Ag1 Cu2 Sn1 (P21/m), (010) facet, 8.9 Å thin film by DFT (PBE) -> density of states N(E) averaged over approximately EF ± 0.2 eV 0.292 states/eV per atom
HfMo2S6, sheet by DFT (PBEsol) -> work function Φ 5.52 eV
Zr3Ag (Pm-3m), neutral O interstitial, 32-atom cell by DFT (PBEsol) -> density of states N(E) averaged over approximately EF ± 0.4 eV 1.124 states/eV per atom
ordered Hf0.25Ti0.75Si (Pm), neutral V_Si defect (site 3 of 4), periodic cell with 32 atoms by DFT (PBEsol) -> density of states N(E) averaged over approximately EF ± 0.4 eV 0.532 states/eV per atom
Bi2 Ge1 Se2 Te2 (R-3m) by optB88-vdW -> calculated Eg 0.00 eV
Hf3 N4 Nb1 (Pm-3m), neutral Hf_Nb defect, 32 atoms per supercell, pure elements as reference by WC (remark: doubtful: it includes the strain energy of another functional's geometry) -> ΔEf -1.68 eV
Ni2 S2 Tl1, (101)-cut slab, ~7 Å thick, outermost S replaced by O by DFT (PBEsol) -> mean nearest-neighbour distance 2.125 Å, vertical distance between the top and bottom atoms 5.701 Å, dNN between a substituted site and the rest of the film 1.876 Å
Hf2 Se6 Zr1 (C2/m), two-dimensional (2D) nanosheet, 1L by vdW-DF-cx -> electron affinity (EA) 5.15 eV
α-sodium vanadium trioxide, (001) facet, 8.3 Å thin film by DFT (PBEsol) -> surface energy σ 0.42 J/m2
Bi1 Ga1 O3 (C2/m), (001) facet, 6.9 Å thin film by HSE06@PBE -> calculated Eg 3.72 eV
Ga1 In1 Se1 Te1 (R3m), two-dimensional (2D) nanosheet, 1L by PBE+D3(BJ) (remark: doubtful) -> VBM depth below vacuum 5.41 eV
Ge1 N8 Si3 Sn1 Zr1 (R3m) by DFT (LDA) (remark: doubtful: it includes the strain energy of another functional's geometry) -> mixing enthalpy with respect to R3m Sn2GeSi3N8 and R3m Zr2GeSi3N8 12.09 meV atom⁻¹
Al6 Co1 (R-3m), Ga_Al defect (site 1 of 3), substitution level 1/24 by DFT (LDA) (remark: doubtful) -> total magnetic moment per cell 1.338 μ_B
IrGe (Pnma), (010) surface, 3.6 Å film by DFT (r2SCAN) -> density of states N(E) averaged over approximately EF ± 0.2 eV 0.617 states/eV per atom
Ge2 La1 Ti1 (Cmcm) by DFT (LDA) -> density of states N(E) averaged over approximately EF ± 0.2 eV 0.648 states/eV per atom
Ba-122 (barium iron arsenide), neutral V_Ba defect, 25 atoms per supercell, pure elements as reference by SevenNet-0 (machine-learned potential) -> ΔEf 2.59 eV
Co1 Pd1 Si2 (P21) by DFT (r2SCAN) (remark: doubtful: it includes the strain energy of another functional's geometry) -> ΔEf -0.31 eV per atom
wurtzite GaN (P63mc), neutral Ga vacancy, 36-atom cell by DFT (PBE) -> total magnetic moment per cell 3 μ_B, largest local spin magnetic moment μ_spin 0.238 μ_B
β-elemental tin by DFT (PBE) -> unit-cell edge length a 5.932 Å, c lattice constant 3.227 Å; vs expt.: a = 5.831, c = 3.182 Å (β, white, tetragonal, 293 K)
Mo4 S3 Se4 Te1 (Pm), neutral Te_Se defect (site 1 of 4), 24 atoms per supercell, pure elements as reference by r2SCAN+D3(BJ)-ATM (remark: doubtful: it includes the strain energy of another functional's geometry) -> ΔEf 0.93 eV
La1 Nb2 O8 Y1 (C2), neutral Y_i defect, 24 atoms per supercell, pure elements as reference by DFT (PBE) (remark: doubtful: it includes the strain energy of another functional's geometry) -> ΔEf 2.92 eV
defect chalcopyrite zinc indium selenide, with +0.75% equibiaxial strain applied parallel to (001) by DFT (PBEsol) -> unit-cell edge length a 5.718 Å, c lattice constant 11.41 Å; vs expt.: unstrained ZnIn2Se4 (defect chalcopyrite, I-4): a = 5.711, c = 11.42 Å (298 K)
C5 Ti8 (R-3m), neutral V_C defect (site 2 of 3), titanium-rich, 26 atoms/cell by DFT (PBEsol) -> ΔEf -0.27 eV
AlB2-type chromium diboride by DFT (PBEsol) -> density of states N(E) averaged over approximately EF ± 0.2 eV 0.855 states/eV per atom, mean Fermi velocity ⟨vF⟩ 2.639 10⁵ m/s, spin polarization P close to the Fermi level 57.93 %, largest local spin magnetic moment μ_spin 0.645 μ_B; vs expt.: ordered moment = 0.5 μB (for Cr, in a cycloidal order, by neutron scattering, on a very thin sample)